We ran LDA on GaB2NP2 in P3m1, No. 156 and found that its average volume per atom is 11.6 Å^3/atom. We ran r²SCAN on SrSn2Se3 in Immm, No. 71 (+2.4% [010] uniaxial strain) and found that its average volume per atom is 29.3 Å^3/atom. Experiment gives Mg2BO3F (Pnma) a volume of 9.69 Å³/atom (diffraction). We ran r²SCAN on Mg2BO3F in R-3c, No. 167 and found that its average volume per atom is 15.8 Å^3/atom. When SnO2 (P42/mnm) is measured, the volume is 11.92 Å³/atom (diffraction). When fluorite-type tin dioxide is calculated with r²SCAN, the average volume per atom is 10.9 Å^3/atom.